| formula | space group | method | remark | volume [Å³/atom] | measured |
|---|---|---|---|---|---|
| murchisite (Cr5S6) | P-31c | SevenNet-l3i5 (machine-learned potential) | not the ground state | 16.2 | volume = 16.21 Å³/atom (diffraction) |